Simulation summary

At the hybrid DFT (HSE06) level, the (10-11) surface of Ba3Y2WO9 (P-3m1) (ending in Y over 2 O, from the bulk band edges) shows an EA of 0.59 eV.
According to DFT (r2SCAN), a Ba₂LaSbO₆(112̄0) slab (#148) (half a plane of O termination above O, from the bulk band edges) has an EA of 1.07 eV.
At the r²SCAN+rVV10 level, an In₇AlAs₈(110) slab (#216) (In₃AlAs₄ termination above As, from the bulk band edges) shows an EA of 4.77 eV.
At the hybrid DFT (HSE06) level, a RbH₂I₃O₉(001) slab (#1) (I (out of HI) termination above O (out of IO₂) and O, from the bulk band edges) shows an EA of 1.55 eV.
At the DFT (r2SCAN) level, a β-magnesium molybdate(001) slab (2 O termination above Mg (out of MgO) and 2 O, from the bulk band edges) shows an EA of 3.80 eV.
According to hybrid DFT (HSE06), a C₄H₁₄CdCl₄N₂(010) slab (#14) (Cl termination above H, from the bulk band edges) has an EA of 2.78 eV.
At the hybrid DFT (HSE06) level, the (110) surface of wurtzite-stannite Cu2CdGeS4 (Pmn21) (ending in CdS over CuS, from the bulk band edges) shows an EA of 3.82 eV.
According to r²SCAN+U, an α-cobalt metavanadate(001) slab (O termination above V, from the bulk band edges) has an EA of 4.35 eV.
According to hybrid DFT (HSE06), a chromium thiophosphate(001) slab (#12) (2 S termination above S, from the bulk band edges) has an EA of 4.46 eV.
According to DFT (r2SCAN), the (210) surface of KBaAsO4 (Pnma) (ending in O over O, from the bulk band edges) has an EA of 1.61 eV.
According to r²SCAN+U+rVV10, a Rb₂WCl₆(110) slab (#12) (RbCl₃ termination above W, from the bulk band edges) has an EA of 4.39 eV.
At the r²SCAN+U level, a manganese orthoborate(001) slab (#58) (Mn termination above 2 O, from the bulk band edges) shows an EA of 1.56 eV.
According to r²SCAN+U, a VSb₂O₅(011) slab (#62) (O termination above Sb, O and VO, from the bulk band edges) has an EA of 3.11 eV.
According to DFT (r2SCAN), a SrTi(PO₄)₂(311) slab (#15) (half a plane of O termination above half a plane of O and O, from the bulk band edges) has an EA of 4.98 eV.
According to r²SCAN+rVV10, the (110) surface of Ag3TaTe2Se2 (Cmm2) (ending in half a plane of Ag over Te, from the bulk band edges) has an EA of 2.95 eV.
According to hybrid DFT (HSE06), a Bi₂MgS₄(100) slab (#12) (Bi termination above S, from the bulk band edges) has an EA of 2.31 eV.
According to r²SCAN+U, the (310) surface of Y2MnO4(AsO4) (I-4m2) (ending in O over O, O, YMn and O, from the bulk band edges) has an EA of 5.25 eV.
According to hybrid DFT (HSE06), a BaSr₂ZnO₄(001) slab (#63) (half a plane of BaZnO termination above O, from the bulk band edges) has an EA of 0.62 eV.
According to hybrid DFT (HSE06), a potassium ozonide(110) slab (#140) (half a plane of K termination above O, from the bulk band edges) has an EA of 2.03 eV.
According to DFT (r2SCAN), a tetragonal gadolinium niobate(001) slab (2 O termination above GdNb, from the bulk band edges) has an EA of 3.23 eV.
According to DFT (r2SCAN), an YCu₂O₄(111) slab (#15) (O termination above YO, from the bulk band edges) has an EA of 4.82 eV.
According to hybrid DFT (HSE06), the (010) surface of monoclinic CsSnCl3 (P21/c) (ending in SnCl over Cl, Cl and 2 Cs, from the bulk band edges) has an EA of 2.87 eV. As measured, CsSnCl3 (Pm-3m) has an electron affinity of 3.47 eV (film, IPES aligned with DFT DOS).
According to hybrid DFT (HSE06), an orthorhombic perovskite potassium cadmium fluoride(100) slab (2 F termination above K, from the bulk band edges) has an EA of 3.27 eV.
According to DFT (r2SCAN), an Ag₂CdZn₃Ga₂S₈(010) slab (#1) (Zn₂S termination above S, from the bulk band edges) has an EA of 4.29 eV.